Calculated properties

AsIn4N3 in Pmm2, orthorhombic, at p = 10 GPa; PET-OMat-S (machine-learned potential); average volume per atom: 17.2 Å³ per atom
MoTe4W in P-6m2, hexagonal; rev-vdW-DF2; average volume per atom: 25.4 Å³ per atom
GeHfO6Zn2 in R3, rhombohedral; PBEsol; average volume per atom: 10.5 Å³ per atom
CdS4Zn3 in P3m1, trigonal, -1.2% [1-100] uniaxial strain; PET-OMat-S (machine-learned potential); average volume per atom: 21.5 Å³ per atom
Bi2TaSbO8 in Cmmm; PBE; average volume per atom: 14.7 Å³ per atom
PbZn5S6 in P3m1; PBE+D3; average volume per atom: 21.5 Å³ per atom
GaGeInO4 in R3m, rhombohedral; r²SCAN; average volume per atom: 13.2 Å³ per atom
LiAsO2 in P4mm; rev-vdW-DF2; average volume per atom: 12.2 Å³ per atom
Fe3Li2NbO8 in R-3m, rhombohedral; MACE-MPA-0 (machine-learned potential) (remark: not the ground state); average volume per atom: 11.6 Å³ per atom
Ba3Mo2O7 in I4/mmm, tetragonal, (110) biaxial strain, ε = -3%; vdW-DF-cx; average volume per atom: 14.0 Å³ per atom
MoNbP4Ta2 in P3m1, trigonal, (0001) biaxial strain, ε = +4.5%; WC; average volume per atom: 16.1 Å³ per atom
Cu3Pd3Sn2 in Pmm2, orthorhombic; PBEsol; average volume per atom: 14.8 Å³ per atom
C5Cr4Ti in R-3m, rhombohedral; PBEsol; average volume per atom: 8.6 Å³ per atom
Ge2Si in P3m1, trigonal, +1.5% [11-20] uniaxial strain; PBEsol; average volume per atom: 22.1 Å³ per atom
Cs2Tl2Br3F3 in R3m; PET-MAD-S 1.6 (machine-learned potential); average volume per atom: 29.9 Å³ per atom
wurtzite AsGa in P6_3mc, hexagonal, +3.6% [11-20] uniaxial strain; PBE; average volume per atom: 24.5 Å³ per atom; vs measured: unstrained AsGa (F-43m): volume 22.59 Å³/atom (diffraction)
CsCl-type CuPd; PW91; average volume per atom: 13.8 Å³ per atom; vs measured: volume 13.34 Å³/atom (diffraction)
N3NbTa5 in Cm, monoclinic; r²SCAN; average volume per atom: 13.4 Å³ per atom
Ba4HfO6 in R-3c, rhombohedral; PBE; average volume per atom: 18.8 Å³ per atom
CuGaO2 in P3m1, +1% biaxial strain in the (0001) plane; PBE+D3(BJ); average volume per atom: 11.7 Å³ per atom; vs measured: unstrained CuGaO2 (R-3m): volume 11.32 Å³/atom (diffraction)
Co3Fe2Ni in Cm, monoclinic; PBE; average volume per atom: 11.3 Å³ per atom
GeNi2Pd2Si3 in Pm, monoclinic, (010) biaxial strain, ε = +1.5%; PBEsol; average volume per atom: 13.6 Å³ per atom
Ge2SSe in Amm2; LDA; average volume per atom: 19.9 Å³ per atom
MgZn2O3 in P3m1; RPBE; average volume per atom: 12.7 Å³ per atom
Fe in Fm-3m, cubic; TPSS (remark: doubtful); average volume per atom: 10.0 Å³ per atom; vs measured: volume 11.58 Å³/atom (diffraction)
γ-InSe, -2% [0001] uniaxial strain; LDA; average volume per atom: 27.2 Å³ per atom
CSi in R-3m, rhombohedral; optB88-vdW; average volume per atom: 11.1 Å³ per atom; vs measured: CSi (24-layer polytype, R3m): volume 10.37 Å³/atom (diffraction)
zincblende SZn in F-43m, cubic, (001) biaxial strain, ε = +1%; PBE; average volume per atom: 20.2 Å³ per atom; vs measured: unstrained SZn (F-43m): volume 19.09 Å³/atom (diffraction)
orthorhombic Ag3Sn, -0.8% [001] uniaxial strain; LDA; average volume per atom: 17.5 Å³ per atom; vs measured: unstrained Ag3Sn (Pmmn): volume 18.49 Å³/atom (diffraction)
C5Nb2Ta2W in R-3m, rhombohedral; PET-MAD-S 1.6 (machine-learned potential); average volume per atom: 11.0 Å³ per atom
Al2N5Sc3 in R-3m, rhombohedral, (0001) biaxial strain, ε = +1.2%; PET-OMAD-S+D3(BJ) (machine-learned potential); average volume per atom: 10.0 Å³ per atom
Pt; r²SCAN; average volume per atom: 15.3 Å³ per atom; vs measured: volume 15.08 Å³/atom (diffraction)